GGA-PBEsol predicts that a neutral nitrogen self-interstitial (N$_{i}$) in rhombohedral CNNbTi (R3m, No. 160) (supercell of 28 atoms) has a greatest distance moved by any host atom of 0.212 Å.
GGA-PBE predicts that the (11$\bar{2}$0) surface of trigonal C$_4$MoSi$_3$ (P3m1, No. 156) (7.8 Å slab) has a work function of 4.79 eV.
In experiments on bulk MgCl2 (R-3m), the band gap is 9.2 eV. rVV10 predicts that an ultrathin sheet of CdI2-type magnesium chloride (1-layer) has a calculated lowest direct band-gap energy E$_{dir}$ of 5.858 eV.
PET-OMat-S (machine-learned potential) predicts that a neutral arsenic vacancy (VAs) (site 2 of 2) in rhombohedral As$_6$In$_7$P (R3, No. 146) (pure-element reservoirs, 28-atom supercell) has an E$_{form}$ of 2.17 eV.
r²SCAN predicts that the (111) surface of delta-TiH2 (Fm-3m) (17.9 Å film) has a work function of 4.07 eV.
PBE+D3(BJ) gives a sheet of Al2SeS (R3m) (3 layers) (remark: doubtful) an E$_{vac}$ − E$_{VBM}$ of 5.56 eV.
GGA-PBE gives a neutral silicon vacancy (VSi) in rhombohedral Si$_2$TaTi (R$\bar{3}$m, No. 166) (supercell of 28 atoms) a mean radial shift ⟨Δr⟩ of the defect's first neighbours (negative if inward) of 0.033 Å and a greatest distance moved by any host atom of 0.045 Å.
GGA-PBE gives ZrSiGeO6 (P2) (remark: doubtful) a direction-averaged hole mass m$_h$ (harmonic mean) of 2.681 mₑ.
GGA-PBEsol predicts that tetragonal NiO$_2$ (nickel dioxide) (I4/m, No. 87) has an a-axis length of 9.414 Å, a cell parameter along the c axis of 2.815 Å, a calculated density of 4.830 g/cc, an average distance from each atom to its closest neighbor of 1.843 Å and a minimum nearest-neighbour distance of 1.827 Å.
WC gives a neutral tin vacancy (VSn) in cubic ordered Sn$_{0.125}$Si$_{0.875}$ (P$\bar{4}$3m, No. 215) (supercell of 32 atoms) (remark: doubtful: the moment doesn't fit the electron count, so bands are partly filled on this k-mesh) a calculated electronic gap between occupied and empty levels of 0.000 eV.
GGA-PBE predicts that orthorhombic BaCoGe$_2$Mn (Fdd2, No. 43) (remark: doubtful) has a density of states within about 0.2 eV of the Fermi energy of 0.644 states/eV per atom, a spin polarization P close to the Fermi level of 8.06 % and a maximum local spin moment of 2.697 μ_B.
GGA-PBE predicts that Ta substituting for Nb in HfNbS4 (P-3m1) (1 in 4) has a density of states within about 0.4 eV of the Fermi energy of 0.334 states/eV per atom.
revPBE gives hexagonal ordered Mo$_{0.75}$W$_{0.25}$O$_2$ (P$\bar{6}$m2, No. 187) (remark: doubtful: it includes the strain energy of another functional's geometry) a formation enthalpy of -1.86 eV/atom.
PBE+D3(BJ) predicts that monoclinic AgBr$_4$Sb (P2/m, No. 10) has a formation enthalpy of -0.69 eV/atom.
GGA-PBEsol predicts that a (110) film of Cs2PtBr6 (about 8 Å thick, with H for the outermost Br) has an E$_{vac}$ − E$_{VBM}$ of 5.55 eV.
LDA gives an ultrathin sheet of 2H-tungsten ditelluride (1-layer) a cleaving energy of 0.24 J m⁻².
r²SCAN gives tetragonal tungsten disilicide a density of states within about 0.4 eV of the Fermi energy of 0.099 states/eV per atom.
GGA-PBEsol gives bromine incorporated on the selenium sublattice (BrSe) in a sheet of S$_3$SeTaW (Br doping level: 16.7%) a density of states within about 0.4 eV of the Fermi energy of 0.404 states/eV per atom.
PBE+D3(BJ) predicts that an ultrathin sheet of orthorhombic MoSe$_4$Ta (Pmmn, No. 59) (N = 3 layers) has a work function of 5.45 eV.
Experimentally, Te (P3121) has a volume of 33.94 Å³/atom (diffraction). PET-OMAD-S (machine-learned potential) gives tetragonal Te (tellurium) (P4/mmm, No. 123) a V/N of 31.1 A^3/atom.
GGA-PBE gives Al2In2GaAs5 (Pm) a CBM effective mass of 0.04 mₑ.
r²SCAN predicts that the (11$\bar{2}$0) surface of rhombohedral AlBN$_2$ (R3m, No. 160) (11.4 Å slab) (remark: doubtful: the cells may differ in a second way, such as a distortion that only some of them made, so their differences needn't come from the stated change) has an electron affinity χ of 2.12 eV.
LDA predicts that the (010) surface of monoclinic ordered Sn$_{0.5}$Ge$_{0.5}$Te (Cm, No. 8) (4.3 Å slab) has an extent of the slab's atomic coordinates along the surface normal of 2.229 Å and a minimum nearest-neighbour distance of 2.742 Å.
MACE-MPA-0 (machine-learned potential) predicts that HfZrAs4 (Pmn21) has a B$_0$ of 109 GPa.
LDA predicts that WVS4 (P-6m2) has a density of states within about 0.4 eV of the Fermi energy of 0.403 states/eV per atom and a maximum local spin moment of 0.000 μ_B.
GGA-PBE predicts that the (100) surface of tetragonal FeNi (P4/nmm, No. 129) (5.0 Å slab) has a surface energy per unit area of 2.38 J m⁻².
PET-MAD-S 1.6 (machine-learned potential) gives Al2BN3 (Amm2) (remark: doubtful: it includes the strain energy of another functional's geometry) a formation enthalpy of -1.12 eV/atom.
LDA predicts that antimony incorporated on the selenium sublattice (SbSe) (next to 3 Mo) in trigonal MoNbS$_2$Se$_2$ (P3m1, No. 156) (1/8 substitution) (remark: doubtful: it includes the strain energy of another functional's geometry) has a substitution energy E$_{sub}$ of 1.70 eV.
GGA-PBEsol predicts that a (100)-oriented slab of Au$_3$Pd$_2$ (~8 Å thick ({211} of the parent cubic lattice)) has a work function of 5.15 eV.
GGA-PBE predicts that the (001) surface of tetragonal CN$_2$Nb$_2$Zr (I4/mmm, No. 139) (6.7 Å slab) has a work function of 2.65 eV.
GGA-PBE gives the (10-10) surface of HfTaC2 (R-3m) (5.5 Å film) a work function of 4.18 eV.
GGA-PBEsol predicts that chlorine incorporated on the oxygen sublattice (ClO) (site 3 of 6) in trigonal MgO$_6$Zn$_5$ (P3m1, No. 156) (1/18 substitution) has an a-axis length of 3.275 Å, a cell parameter along the c axis of 15.84 Å, a ⟨d$_{NN}$⟩ (dopant site, 4-fold coordination) of 2.418 Å and a change in average atomic volume of 3.965 %.